DFT results

compound & space group & system & theory & remark & result & lab value \\
\hline
rock-salt ScN & Fm-3m & - & DFT (r2SCAN) & without LO-TO splitting & highest zone-center phonon 301 cm-1 & ScN (Fm-3m): highest zone-centre phonon 340.7 cm⁻¹ (film, spectroscopic ellipsometry) \\
CGa2LaMo2 & P4/mmm & same cell size and shape as LaMo2Si2C & vdW-DF3-opt2 & - & density of states within about 0.2 eV of the Fermi level 0.556 states/eV per atom & - \\